Computed values

cubic TiPbO3, at 16 GPa by PBEsol -> V/N 11.2 Å³/atom; vs experiment: TiPbO3 (P4mm) at ambient pressure: volume = 12.68 Å³/atom (298 K, diffraction)
rhombohedral Pb4SnSeTe4 in R3m by rev-vdW-DF2 -> V/N 33.0 Å³/atom
hexagonal KSnAs (potassium tin arsenide) in P6_3/mmc by PBEsol -> V/N 32.7 Å³/atom; vs experiment: KSnAs (P63mc): volume = 31.13 Å³/atom (diffraction)
ZrSiC2 in Cm, -1% uniaxial strain along [001] by PET-MAD-S 1.6 (machine-learned potential) -> V/N 12.1 Å³/atom
monoclinic ZrTi5N6 (zirconium titanium nitride) in C2/m, -1.2% uniaxial strain parallel to [010] by GFN1-xTB (tight binding) -> V/N 9.2 Å³/atom
SiGe in Cm, at 1 GPa by optB88-vdW -> V/N 22.7 Å³/atom
AlSb in F-43m by PBE -> V/N 30.1 Å³/atom; vs experiment: volume = 28.86 Å³/atom (diffraction)
Y2Lu5GaN8 in P4/mmm by r2SCAN -> V/N 13.3 Å³/atom
β-tin Ge in I4_1/amd by PBEsol -> V/N 18.4 Å³/atom; vs experiment: Ge (Fd-3m): volume = 22.63 Å³/atom (diffraction)
orthorhombic Cs2ZnBr4 (cesium zinc bromide) in Pnma by r2SCAN -> V/N 38.6 Å³/atom; vs experiment: volume = 38.24 Å³/atom (diffraction)
rhombohedral Mg4SSe3 in R3m by r²SCAN+D3(BJ)+SOC -> V/N 24.9 Å³/atom
hexagonal KSnSb (potassium tin antimonide) in P6_3mc by PBEsol -> V/N 35.9 Å³/atom; vs experiment: volume = 35.89 Å³/atom (diffraction)
tetragonal Ba2TiTaO6 (barium titanium tantalum oxide) in P4/mmm by MACE-MPA-0 (machine-learned potential) -> V/N 13.7 Å³/atom
CuAu-ordered Ga2AsP in P-4m2, -4.5% biaxial strain in the (001) plane by GFN1-xTB (tight binding) -> V/N 22.0 Å³/atom
monoclinic Al2GaBN4 in Pm by PBE -> V/N 9.7 Å³/atom
tetragonal SnGe (tin germanide) in I-4m2, +1.2% uniaxial strain parallel to [110] by PBE -> V/N 23.9 Å³/atom
hexagonal MgMn6Ga3As3 (magnesium manganese gallium arsenide) in P-6m2, under biaxial strain of +2.4% in the (0001) plane by PBE -> V/N 15.1 Å³/atom
rhombohedral GaBSb2 in R3m by r²SCAN+D3(BJ) -> V/N 23.0 Å³/atom
Ti2V2Si3Ge in Pm, -1% uniaxial strain along [010] by PBE -> V/N 14.4 Å³/atom
hcp In by SevenNet-0 (machine-learned potential) -> V/N 27.7 Å³/atom; vs experiment: In (I4/mmm): volume = 26.02 Å³/atom (diffraction)
Pb4SSeTe2 in P2/m by MACE-MPA-0 (machine-learned potential) -> V/N 32.0 Å³/atom
In6O in R-3m by r2SCAN -> V/N 30.6 Å³/atom
SnSiGe2 in P31m, +1.5% biaxial strain in the (0001) plane by PET-OMat-S (machine-learned potential) -> V/N 26.6 Å³/atom
Na4CuPdF8 in P-1, -1.2% biaxial strain in the (001) plane by MACE-MPA-0+D3(BJ) (machine-learned potential) -> V/N 12.8 Å³/atom